Computed values

Co6PtNi2 (space group P-3m1) by DFT-PBEsol → volume 11 Å³ per atom
carbon ditelluride (space group P4_2/mnm) by vdW-DF-cx → volume 34 Å³ per atom
Ca3Ag2Zn2P4 (space group P-3m1) by DFT-r2SCAN → volume 20 Å³ per atom
Ba3Cu4Sb4 (space group C2/m), under 4 GPa by DFT-PBEsol → volume 24 Å³ per atom
K2CdZnF6 (space group Fm-3m) by DFT-PBEsol → volume 15 Å³ per atom
WInCl6 (space group F-43m) by vdW-DF3-opt1 → volume 27 Å³ per atom
Rb2NbBr2I4 (space group I4/mmm) by DFT-r2SCAN → volume 40 Å³ per atom
mercurous iodide (space group I4/mmm), under biaxial strain of -1% in the (001) plane by vdW-DF-cx (remark: doubtful: it relaxed to a cell whose proportions differ from the given one's by over 8%) → volume 33 Å³ per atom [observed: unstrained HgI (I4/mmm): volume 34.92 Å³/atom (150 K, diffraction)]
MgZnPt6 (space group Fm-3m), -0.8% biaxial strain in the (111) plane by r2SCAN+SOC → volume 15 Å³ per atom
Zr4PdSi4 (space group C2/m) by DFT-r2SCAN → volume 17 Å³ per atom
C14H18Br2I2N2 (space group P-1) by PET-MAD-S 1.6 (machine-learned potential) → volume 13 Å³ per atom [observed: volume 12.17 Å³/atom (120 K, diffraction)]
SrMg2Au2Al2 (space group R-3m) by DFT-r2SCAN → volume 22 Å³ per atom
HfTa2TiO8 (space group P2/m) by DFT-r2SCAN → volume 12 Å³ per atom
C4H16B5NO11 (space group P1), under biaxial strain of +1.5% in the (001) plane by r2SCAN+rVV10 (remark: doubtful: the cell isn't fully relaxed) → volume 9 Å³ per atom [observed: unstrained C4H16B5NO11 (P1): volume 9.50 Å³/atom (120 K, diffraction)]
SrNiPdSn (space group P-6m2) by DFT-r2SCAN → volume 23 Å³ per atom
Rb2LaLuTe4 (space group P2/m) by DFT-PBEsol → volume 37 Å³ per atom
Zn3Cd5Se4Te4 (space group Cm) by DFT-PBEsol → volume 29 Å³ per atom
β-brass (CuZn) (space group Pm-3m) by DFT (LDA) → volume 12 Å³ per atom [observed: volume 12.77 Å³/atom (diffraction)]
Mg2Ge3ZnS6 (space group P2/m) by DFT-r2SCAN → volume 18 Å³ per atom
Zn2PN3 (space group Cmc2_1) by DFT-PBEsol → volume 10 Å³ per atom
ordered Ga0.4Sc0.6N (space group I4/mmm) by OFR2 → volume 11 Å³ per atom
Ca3Y (space group Cmmm) by DFT-r2SCAN → volume 40 Å³ per atom
V4Fe5Ge (space group P4/mmm) by WC → volume 12 Å³ per atom
In2Ga4TeS3Se2 (space group Cm) by rev-vdW-DF2 → volume 26 Å³ per atom
VSn2PtS8 (space group P2/m), -3.6% strain applied along the [100] axis by rev-vdW-DF2 → volume 20 Å³ per atom
SrNi4O8 (space group R-3m) by DFT-r2SCAN → volume 13 Å³ per atom
titanium monosulfide (space group I4_1md) by DFT-r2SCAN → volume 15 Å³ per atom [observed: TiS (R-3m): volume 14.86 Å³/atom (diffraction)]
chalcopyrite zinc tin phosphide, under biaxial strain of +1% in the (001) plane by DFT-PBEsol → volume 23 Å³ per atom
VCo5Ga6 (space group Immm) by DFT-PBEsol → volume 12 Å³ per atom
Cs2Zn2SbP (space group P-6m2), P-6m2 site ordering, fraction of unlike pairs = 50% by PET-OMAD-S (machine-learned potential) → volume 31 Å³ per atom
zinc-blende iron mononitride by SevenNet-0 (machine-learned potential) → volume 9 Å³ per atom [observed: volume 9.99 Å³/atom (diffraction)]
TaSn2S4Se2 (space group C2/m) by rVV10 → volume 24 Å³ per atom